First-principles data

PBE gives HfGeSi₂O₈ (P3m1, trigonal) (at 1.5 GPa) a hole mass (harmonic mean over directions) of 1.764 m_e.

PBEsol predicts that ScInAl₂O₆ (R3, rhombohedral) has a formation energy of -2.83 eV/atom.

LDA predicts that Ag3Sb (Pmm2) (+0.8% uniaxial strain along [100]) has a volume of 18.3 Å³/atom. In experiments on unstrained Ag3Sb (Pmm2), the volume is 18.69 Å³/atom (diffraction).

PBE predicts that a sheet of Hf₃S₄Se₂ (in-plane uniaxial ε = -1%, ⊥ shortest lattice translation) has an electron affinity of 5.04 eV.

PBEsol predicts that GeSi9 (I-4) has a theoretical smallest direct gap of 1.143 eV.

rVV10 predicts that In₂Al₄N₃Sb₃ (P3m1, trigonal) (at 6 GPa) has a density of states within about 0.4 eV of the Fermi level of 0.279 states/eV per atom.

PBE gives Ga₂AlAs₃ (P3m1, trigonal) (+0.8% biaxial strain parallel to (0001)) an energy relative to the unstrained cell of 1.154 meV/atom and a mean in-plane stress, positive in tension of 1.102 GPa.

PBE predicts that MnGe₃S₂Se₂ (Imm2, orthorhombic) (+3% biaxial strain parallel to (001)) has a volume of 21.9 Å³/atom.

PBE gives FePtNi₆ (Pmm2, orthorhombic) (-0.5% biaxial strain parallel to (001)) a longest distance from Pt to its first shell of neighbours of 2.570 Å and a strain normal to the (001) plane of 0.477 %.

PBE+D3 gives Zn₃BiPAs₂ (P6̄m2, hexagonal) a density of states within about 0.2 eV of the Fermi level of 0.149 states/eV per atom.

optB88-vdW gives CuI (P4/nmm, tetragonal) (ε_[110] = -1%, uniaxial) a theoretical smallest direct gap of 1.445 eV. When unstrained CuI (F-43m) is measured, the band gap is 2.95 eV.

LAK predicts that a sheet of Bi₅SbSe₉ (remark: doubtful) has an ionization energy of 5.87 eV.

PBEsol gives In2GaAlSe6 (P-6m2) a shear modulus (Hill average) of 19.19 GPa, a Young's modulus (Hill average) of 52.32 GPa, an elastic constant C11 of 85.72 GPa, an elastic constant C12 of 68.83 GPa, an elastic constant C13 of 36.37 GPa and an elastic constant C33 of 119.5 GPa.

PBE predicts that ordered GaAs₀.₂₅Sb₀.₇₅ (P4̄3m, cubic) (remark: without LO-TO splitting) has a highest zone-center phonon frequency of 226 cm-1.

PBE predicts that ordered Ni₂Si₀.₅Ge₀.₅O₄ (F4̄3m, cubic) has a largest spin moment on one atom of 1.567 μB and a hole mass (harmonic mean over directions) of 1.615 m_e.

MACE-MPA-0 (machine-learned potential) predicts that Ba2MnVSb4 (I-4m2) (remark: not the ground state) has a formation energy of -0.46 eV/atom.

PBEsol predicts that cubic GeTe has a volume of 25.7 Å³/atom. Measurements on GeTe (Fm-3m) find a volume of 26.81 Å³/atom (diffraction).

LDA gives Mg₃Pb₅Se₂Te₆ (Cm, monoclinic) a mean distance from the Pb site to its 4 nearest neighbours of 3.104 Å.

MACE-MPA-0 (machine-learned potential) predicts that half-Heusler IrMnSb (+1.5% biaxial strain parallel to (111)) has an energy relative to the unstrained cell of 5.588 meV/atom and a mean in-plane stress, positive in tension of 3.091 GPa.

MACE-MPA-0 (machine-learned potential) predicts that SnSi5C6 (P3m1) (-1% uniaxial strain along [1-100]) has an energy relative to the unstrained cell of 1.252 meV/atom and a uniaxial stress, positive in tension of -3.493 GPa.

rVV10 predicts that MoSeTe (P6₃mc, hexagonal) has a mean electron effective mass of 0.58 m_e.

PBE predicts that Cr3FeO6 (R3) (-1% biaxial strain in the (0001) plane) has a lattice constant a of 4.915 Å, a lattice constant c of 14.01 Å, a density of 5.233 g/cm³, a mean distance to the nearest neighbour of 1.946 Å, a shortest distance from Fe to its first shell of neighbours of 1.956 Å and a longest distance from Fe to its first shell of neighbours of 2.154 Å.

PBEsol gives a sheet of WS2 a theoretical band gap of 1.94 eV.

PBE+U gives Pb₃ZrTi₂O₉ (P4mm, tetragonal) a hole mass (harmonic mean over directions) of 0.599 m_e.

PBEsol predicts that cubic K₃Bi has a theoretical band gap of 0.25 eV.

rev-vdW-DF2 predicts that hexagonal BN (-3% biaxial strain parallel to (0001)) has a theoretical band gap of 3.72 eV. In experiments on unstrained BN (h-BN, P63/mmc), the band gap is 5.9 eV (approximate).

r2SCAN gives a sheet of C (+1% biaxial strain in its plane) an energy relative to the unstrained cell of 6.648 meV/atom and a mean in-plane stress, positive in tension of 4.093 N/m.

GFN1-xTB (tight binding) predicts that C₃Si₅ (C2/c, monoclinic) has a volume of 13.7 Å³/atom.

PBEsol predicts that delta′-Ti2N (I41/amd) (-1.5% biaxial strain in the (100) plane) has a density of states within about 0.2 eV of the Fermi level of 0.437 states/eV per atom, an energy relative to the unstrained cell of 7.826 meV/atom and a mean in-plane stress, positive in tension of -6.262 GPa.

BLYP predicts that Sn₇Si₅ (P3m1, trigonal) (ε_[112̄0] = +2.4%, uniaxial) has a theoretical band gap of 0.00 eV.

HSE06@PBE predicts that InAlSb2 (P3m1) has a theoretical smallest direct gap of 1.095 eV.

PBE gives ScGaAl2N4 (Cm) (remark: doubtful) a hole mass (harmonic mean over directions) of 2.223 m_e.